AgGaTe2 (I-42d): calculated and measured properties

Lattice thermal conductivity at 300 K: calculated: Boltzmann equation in PET-MAD, on a structure that the potential relaxed and DFT didn't, by the Boltzmann equation in a learned potential 2.35 W/(m K) | experiment: 1 W/(m K) (thermal conductivity, chalcopyrite, 300 K); 1.94 W/(m K) (thermal conductivity, polycrystal, 295 K, laser flash)